First-principles data

SrPtO3 (P6_322); hybrid DFT (HSE06); calculated smallest direct gap: 4.104 eV; hole mass (harmonic mean over directions): 2.124 m_e
ZrGe2 (P6_222); DFT (LDA); density of states within about 0.2 eV of the Fermi level: 0.420 states/eV per atom
Sn3PtS7Te (R3m); DFT (r2SCAN); volume: 24 Å³/atom
Co4SiGe (Pmc2_1); DFT (PBEsol); energy of formation: -0.4 eV/atom
SnTa2TiO8 (P2/m), P = 7.5 GPa; DFT (PBEsol); volume: 11 Å³/atom
CaBi2TiO6 (R3), at 8 GPa; AM05; mean electron mass: 1.21 m_e
α-cristobalite GeO2 (P4_12_12), +2.4% (100) biaxial strain; hybrid DFT (HSE06); volume: 16 Å³/atom; vs measured: unstrained GeO2 (P42/mnm): volume 9.23 Å³/atom (diffraction)
Y3Sc2In2N7 (I4/mmm); DFT (PBEsol) (remark: doubtful: the gap is so narrow that the bands may be inverted); mean electron mass: 0.18 m_e